Computed values

Pd2Au7Sn3 [P3m1] by PBEsol => volume 17.9 Å^3/atom
HfMo5CN5 [P3m1] by r2SCAN+rVV10 => volume 10.3 Å^3/atom
W3Ge2Si4 [Cm] by r2SCAN => volume 14.0 Å^3/atom
germanium(IV) oxide [I-4m2], -1% biaxial strain parallel to (100) by PBE => volume 17.6 Å^3/atom [experiment: unstrained GeO2 (P42/mnm): volume = 9.26 Å³/atom (diffraction)]
cubic gallium mononitride by r2SCAN+rVV10 => volume 11.3 Å^3/atom [experiment: GaN (P63mc): volume = 11.52 Å³/atom (diffraction)]
CaCu5-type LaCo5 [P6/mmm], -0.5% uniaxial deformation along [1-100] by PET-OMat-S (machine-learned potential) => volume 14.5 Å^3/atom [experiment: unstrained LaCo5 (P6/mmm): volume = 14.96 Å³/atom (diffraction)]
AuCu2Ti [F-43m] by PBE => volume 14.7 Å^3/atom
CdZn2O3 [Imm2], +2% biaxial strain in the (001) plane by PET-MAD-S 1.6 (machine-learned potential) => volume 13.1 Å^3/atom
magnesium hafnate [I4/mcm] by SevenNet-0 (machine-learned potential) => volume 12.5 Å^3/atom
ScTaGa2 [Pmmm] by PBEsol => volume 16.8 Å^3/atom
RuB4 [Pnnm] by PET-OMat-S (machine-learned potential) => volume 8.2 Å^3/atom
wurtzite GaAs [P63mc] by GFN1-xTB (tight binding) => volume 24.1 Å^3/atom [experiment: GaAs (F-43m): volume = 22.59 Å³/atom (diffraction)]
Mo4AlCP2 [P-3m1] by SevenNet-0 (machine-learned potential) => volume 14.3 Å^3/atom
PtNiGe2 [P2_1/m], +1% biaxial strain parallel to (001) by PET-OMat-S (machine-learned potential) => volume 15.4 Å^3/atom
TaMo3 [I4/mmm] by SevenNet-l3i5 (machine-learned potential) => volume 16.5 Å^3/atom
Rb2PdF6 [Fm-3m] by LDA => volume 15.1 Å^3/atom [experiment: volume = 17.48 Å³/atom (diffraction)]
Mg6Zn2CN [P4/mmm] by PBE => volume 16.5 Å^3/atom
ZnCd2Hg3S3Te3 [Cm], -1% biaxial strain parallel to (001) by PET-OMat-S (machine-learned potential) => volume 30.0 Å^3/atom
Co10NiCu [P3m1], -0.8% biaxial strain parallel to (0001) by EAM (force field) => volume 11.0 Å^3/atom
orthorhombic ZnSiN2 [Pna21], -0.5% biaxial strain in the (001) plane by PBEsol+D3 => volume 10.1 Å^3/atom
LaIrGe [I4_1md] by revTPSS => volume 22.3 Å^3/atom
Ga2AlP3 [I-4m2] by PBE => volume 20.9 Å^3/atom
NbMoPt2 [Pm], -2% biaxial strain parallel to (001) by MACE-MPA-0 (machine-learned potential) => volume 15.7 Å^3/atom
RuNiCu3 [I4mm], -1.6% biaxial strain in the (110) plane by PBEsol => volume 11.5 Å^3/atom
plumbous oxide [Pmn2_1] by PBE+D3(BJ) => volume 18.9 Å^3/atom [experiment: PbO (P4/nmm): volume = 19.64 Å³/atom (diffraction)]
HfW2TiO8 [Cmm2], +0.75% biaxial strain parallel to (001) by revPBE => volume 11.9 Å^3/atom
TlBiS2 [R-3m], at 0.5 GPa by BLYP => volume 29.6 Å^3/atom [experiment: TlBiS2 (R-3m) at ambient pressure: volume = 26.59 Å³/atom (295 K, diffraction)]
tungsten mononitride [P6_3mc] by PET-MAD-S 1.6 (machine-learned potential) => volume 11.8 Å^3/atom [experiment: WN (P-6m2): volume = 10.23 Å³/atom (diffraction)]
tetragonal silver monoiodide, +3% biaxial strain parallel to (001) by PBE+D3(BJ) => volume 30.5 Å^3/atom [experiment: unstrained AgI (P6mm): volume = 34.45 Å³/atom (diffraction)]
InGaSeTe [P-6m2] by PBE+D3(BJ) => volume 29.3 Å^3/atom
ScTaMo2 [P2/m], +1% biaxial strain parallel to (001) by PET-OMAD-S (machine-learned potential) => volume 16.9 Å^3/atom
WAl3 [I4/mmm] by RPBE => volume 15.3 Å^3/atom